Simulation summary

## In1 N8 Sc6 Y1 (space group C2/m)
LDA results
energy of formation: -2.03 eV/atom

## silicon diselenide (space group C2)
HSE06@PBE results
theoretical smallest direct gap: 2.520 eV

## Hf5Nb3 (space group Pm), at 15 GPa
LDA results
volume: 17.7 Å³/atom

## TiNb (space group Cmmm), +1% biaxial strain in the (010) plane
PET-MAD-S 1.6 (machine-learned potential) results
remark: doubtful: it relaxed to a cell whose proportions differ from the given one's by over 8%
volume: 17.8 Å³/atom

## Ca2 Mo1 O8 W1 (space group C2), [010] axis strained uniaxially by -1.2%
optB88-vdW results
remark: doubtful
hole mass (harmonic mean over directions): 3.464 m_e

## rhombohedral Bi (space group R-3m)
RPBE results
remark: doubtful
density of states within about 0.4 eV of the Fermi level: 0.191 states/eV per atom

## Co1 Ni2 Si6 (space group Cmmm)
LDA results
volume: 12.5 Å³/atom

## gallium(II) sulfide, free-standing 2D crystal, both in-plane lattice constants changed by -1.2%
PBE results
remark: without LO-TO splitting
top optical phonon: 355 cm-1

## 3R-MoSSe (space group R3m), [11-20] axis strained uniaxially by +2%
rev-vdW-DF2 results
volume: 19.6 Å³/atom

## Ge3Sn3N8 (space group P-6)
PET-OMAD-S (machine-learned potential) results
remark: without LO-TO splitting
top optical phonon: 831 cm-1

## aluminum niobate (space group P-4m2), under 2 GPa pressure
MACE-MPA-0 (machine-learned potential) results
volume: 10.1 Å³/atom

## BaSnO2 (space group P4mm)
LDA results
shear modulus (Hill average): 36.03 GPa
Young's modulus (Hill average): 92.89 GPa
elastic constant C11: 134.8 GPa
elastic constant C12: 96.22 GPa
elastic constant C13: 58.81 GPa

## Ba2 Be1 O3 (space group Cmce)
PBEsol results
volume: 15.2 Å³/atom

## Al3 Ga2 N6 Y1 (space group P3m1)
PBE results
volume: 12.2 Å³/atom

## Lu2 O9 Sc3 Y1 (space group P3m1), biaxially strained by -3% in the (0001) plane
r²SCAN results
volume: 11.8 Å³/atom

## titanium dioxide (space group P21/c), at the lattice parameters of HfO2
PBE results
theoretical smallest direct gap: 2.520 eV
observed: unstrained TiO2 (anatase, I41/amd): smallest direct gap = 3.98 eV (experiment quoted from earlier work)

## TaNb3As2Bi2 (space group Cm), -3% biaxial strain in the (010) plane
PBEsol results
energy relative to the unstrained cell: 20.88 meV/atom
mean in-plane stress, positive in tension: -5.965 GPa

## Ga4TeSeS2 (space group P3m1), +0.8% biaxial strain in the (0001) plane
PBE+D3(BJ) results
lattice constant a: 3.805 Å
lattice constant c: 15.76 Å
density: 4.620 g/cm³
mean distance to the nearest neighbour: 2.457 Å
shortest distance from Se to its first shell of neighbours: 2.492 Å
longest distance from Se to its first shell of neighbours: 2.492 Å

## AuIn2Sn2 (space group Aea2)
RPBE results
remark: doubtful
density of states within about 0.2 eV of the Fermi level: 0.424 states/eV per atom

## N2 Ru1 Sr1 (space group P4/nmm)
HSE06 results
theoretical band gap: 0.00 eV

## manganese(II) iodide, free-standing 2D crystal
PBE results
remark: not the ground state
energy of formation: -0.74 eV/atom

## Ag2I3 (space group R-3c), at 8 GPa
GFN1-xTB (tight binding) results
density of states within about 0.2 eV of the Fermi level: 0.652 states/eV per atom

## Cu1 F8 Mn1 Rb4 (space group I4/mcm)
PBE+U results
net moment: 0.43 μB/atom

## ordered Ge0.25Si0.75 (space group Pmma)
PBE results
lattice constant a: 3.911 Å
lattice constant b: 3.914 Å
lattice constant c: 11.07 Å
density: 3.076 g/cm³
mean distance to the nearest neighbour: 2.386 Å

## ordered Sc0.5Ga0.5N (space group P4/mmm), under 6 GPa pressure
r²SCAN results
theoretical band gap: 0.00 eV

## K1 Ni1 P1 S4 (space group P42/mnm), biaxially strained by +1% in the (001) plane
r²SCAN results
strain normal to the (001) plane: -0.724 %

## GaAl2N3 (space group P3m1), -0.75% biaxial strain in the (10-10) plane
PBE results
mean electron mass: 0.24 m_e

## GST124 (space group I-4m2)
PBEsol results
energy of formation: -0.01 eV/atom
observed: GeSb2Te4 (phase not stated): formation enthalpy = -92 kJ/mol

## KFeBr4 (space group P4/mmm)
PBEsol results
energy of formation: -0.89 eV/atom

## zinc blende Si0.5Ge0.5
PBEsol results
bulk modulus: 77 GPa

## Al1 As2 Ga2 N1 (space group P3m1), biaxially strained by +0.75% in the (0001) plane
PBE results
lattice constant a: 3.833 Å
lattice constant c: 9.265 Å
density: 4.653 g/cm³
mean distance to the nearest neighbour: 2.213 Å
shortest distance from As to its first shell of neighbours: 2.407 Å
longest distance from As to its first shell of neighbours: 2.476 Å

## La1 Si2 Zn2 (space group Imm2), at the lattice parameters of SrZn2Si2
PBE results
mean distance to the nearest neighbour: 2.666 Å
mean distance from the La site to its 16 nearest neighbours: 3.351 Å